We ran r²SCAN on CdGeO3 (space group C2/c) and found that its volume is 13.0 Å³ per atom. In experiments on it, the volume is 12.98 Å³/atom (diffraction).